Computed values

With r²SCAN, we obtain for ZnCuMn₂ [Fm3̄m] a calculated band gap of 0.00 eV.
Calculations on MnLiF₄ [P2₁/c] with HSE06+D3 yield a formation energy of -2.88 eV/atom.
Calculations on vanadium monoarsenide (VAs) [P6₃/mmc] (double counting: fixed, kelvin: 600) with PBEsol+DMFT at 600 K with a fixed double counting, paramagnetic yield a DMFT gap in the paramagnetic phase of 0.0 eV, a DMFT mass enhancement of 2.2, a Sommerfeld parameter γ per f.u. in dynamical mean-field theory (DMFT) of 12.3 mJ/(mol K²), a largest long-lived local moment along one axis in paramagnetic DMFT of 0.9 μB and a largest instantaneous local magnetic moment along one axis from DMFT of 2.09 μB. As measured, VAs (Pnma) has a band gap of 0 eV (metallic, no gap).
Calculations on BiYBa₂O₆ [R3̄] with r²SCAN yield a decomposition energy per O₂ released of 3.94 eV per molecule and a mass loss as O₂ in the first decomposition step of 2.4 %.
With PBEsol, we obtain for AlTiRh₂ [Fm3̄m] a crystallographic density Dx of 8.42 g/cm^3 and a N(EF) of 0.79 per eV per atom.
With r²SCAN, we obtain for FeSr₂LiN₂ [P4₂/mnm] a crystallographic density Dx of 4.05 g/cm^3, an E_hull (compound itself excluded from the hull) of -8 meV per atom and an atomisation energy per atom of 3.87 eV/atom.
With PBEsol, harmonic, we obtain for TmPt4In [F-43m] a lowest Γ-point optical phonon frequency (PBEsol, negative if imaginary) of -52 1/cm, a highest Γ-point phonon frequency without LO-TO splitting (PBEsol) of 254 1/cm, a PBEsol-calculated frequency of the lowest-lying cell-doubling phonon (negative for an unstable mode) of -55 1/cm, a largest imaginary phonon frequency from PBEsol (shown as negative, 0 if none) of -55 1/cm and a maximum phonon frequency (PBEsol) of 254 1/cm.
With r²SCAN, we obtain for GaNiHf [P6̄2m] a shear modulus μ of 92.6 GPa and a tensile modulus of 234 GPa.
With r²SCAN, we obtain for Ti4Be3Si3 [P21/m] a calculated band gap of 0.00 eV.
Calculations on OsCl4 [Cmmm] with r²SCAN yield a crystallographic density Dx of 4.39 g/cm^3, an E_hull (compound itself excluded from the hull) of -90 meV per atom and an atomisation energy per atom of 3.29 eV/atom. Experiment gives OsCl4 (phase not stated) a density of 4.38 g/cm³ (293 K).
With r²SCAN, we obtain for CaLi₂ [P6/mmm] a crystallographic density Dx of 1.01 g/cm^3, an E_hull (compound itself excluded from the hull) of 69 meV per atom, an atomisation energy per atom of 1.70 eV/atom and a N(EF) of 0.64 per eV per atom.
Calculations on Nb₃Zr [Pm3̄n] with r²SCAN yield a formation energy of 0.15 eV/atom.
Calculations on AlGaMgH₈ [P2] with r2SCAN+rVV10 yield a magnetic moment per atom of 0.00 μB per atom.
Calculations on MnMg₂BaS₄ [I4̄2m] with r²SCAN yield a magnetic moment per atom of 0.00 μB per atom.
With HSE06, we obtain for Fe₂Mg₂Ba₄O₁₁ [Amm2] a calculated band gap of 1.05 eV.
Calculations on Ga₃O₆B [P6₃/m] with r²SCAN yield a formation energy of -2.18 eV/atom.
With r2SCAN+rVV10, we obtain for potassium aluminium molybdate (KAlMo₂O₈) [P3̄m1] a crystallographic density Dx of 3.51 g/cm^3 and an atomisation energy per atom of 5.74 eV/atom. Experiment gives it a density of 3.42 g/cm³ (directly measured density).
With r²SCAN, we obtain for TlCo2RuO6 [P312] a magnetic moment per atom of 0.00 μB per atom.
Calculations on yttrium(III) fluoride (YF₃) [Cmcm] (ion: F, by: vacancy) with the learned potential PET-MAD (on structures that it relaxed and DFT didn't) yield a F vacancy migration barrier from a machine-learned potential of 0.10 eV and an activation energy for fluorine migration in all three dimensions by the vacancy mechanism, from a machine-learned interatomic potential of 0.37 eV.
Calculations on LiScCl2 [P63/mmc] with r2SCAN+rVV10 yield a magnetic moment per atom of 0.00 μB per atom.
Calculations on majindeite (Mo₃Mg₂O₈) with r²SCAN yield an average volume per atom of 10.9 Å³ per atom. As measured, Mo3Mg2O8 (P63mc) has a volume of 10.93 Å³/atom (293 K, diffraction).
Calculations on AgMgY [P6̄2m] with PBE yield a magnetic moment per atom of 0.00 μB per atom.
With r²SCAN, we obtain for SnPtO₄ [I4₁md] a calculated band gap of 1.26 eV.
With r2SCAN+rVV10, we obtain for P₄S₄N₂H₆ [P1] a formation energy of -0.24 eV/atom.